{"compound": "AlRh", "space_group": "I41/amd", "method": "SCAN", "remark": "doubtful: it includes the strain energy of another functional's geometry", "formation energy [eV per atom]": -0.90, "experiment": "AlRh (Pm-3m): formation enthalpy = -212.7 kJ/mol (powder, direct synthesis calorimetry)"}